Calculated properties

Experiment gives Nb3Te4 (P63/m) a volume of 25.69 Å³/atom (diffraction). PBEsol, at 300 K with vibrations predicts that hexagonal Nb3Te4 (P6_3/m, No. 176) has a V(300 K) from PBEsol including phonons of 25.49 Å³ per atom.
DFT-r2SCAN predicts that β-TeO2 has a hole effective mass in the heaviest direction of 2.72 m0, an energy separation to the next band at the valence band maximum of 0.26 eV, a minimum interband spacing to the next-higher band over near-edge electron states of 0.45 eV, a minimum splitting between the top two valence bands near the VBM of 0.00 eV, a splitting between the spin-up and spin-down conduction band minima of 0.00 eV and a splitting between the spin-up and spin-down valence band maxima of 0.00 eV.
DFT-r2SCAN gives cubic LiMg2In (F-43m, No. 216) (no spin) a volume per atom of 21 Å³ per atom.
DFT-r2SCAN predicts that cubic LaIrB (P2_13, No. 198) has a formation energy from the elements of -0.6 eV/atom.
DFT-r2SCAN predicts that double perovskite Ba2InTaO6 has a clamped-ion permittivity ε∞ computed with the r2SCAN functional of 4.34.
r2SCAN+rVV10 gives monoclinic RbI3Cl2 (P2_1/m, No. 11) a magnetization M of 0.0 μB/atom.
r2SCAN+rVV10 predicts that LiPO3 (P64) has a min ω_opt(Γ) of 11 cm-1 and an ω_max(Γ) with LO–TO splitting of 1312 cm-1.
r2SCAN+rVV10, averaged at 300 K predicts that MnAlSi (Fdd2) has an average hole effective mass of 1.39 m0.
DFT-PBE gives orthorhombic LiGaAl (Cmcm, No. 63) (wavelength: 250, thickness: 10) a smallest principal plasma frequency ħω_p of 7.08 eV, a power reflection coefficient at 250 nm of 84 %, a plasmonic quality factor −ε1/ε2 at 250 nm of 3.59, a perceptual lightness L* of 89, an a* of -2 and a b* of -5.
HSE06+D3 predicts that orthorhombic BiBr2Cl (Cmcm, No. 63) has a formation energy from the elements of -0.9 eV/atom.
phonons alone in r2SCAN, at 300 K gives cubic BaPdGe (P2_13, No. 198) a r2SCAN electron mean free path at 300 K of 10.8 nm.
r2SCAN+rVV10 gives monoclinic YSeS (P2_1/c, No. 14) a magnetization M of 0.0 μB/atom.
DFT-r2SCAN predicts that rhombohedral LaWN3 has a hole effective mass in the heaviest direction of 1.44 m0, an energy separation to the next band at the valence band maximum of 0.77 eV, a minimum interband spacing to the next-higher band over near-edge electron states of 0.00 eV and a minimum splitting between the top two valence bands near the VBM of 0.63 eV.
r2SCAN+D4 gives monoclinic TeCl2 (P2_1/m, No. 11) a theoretical bandgap energy of 1.1 eV.
r2SCAN+U gives β-MnO2 a magnetization M of 0.0 μB/atom.
r2SCAN+rVV10 predicts that NaBrF4 (I4/mcm) has a theoretical bandgap energy of 3.5 eV.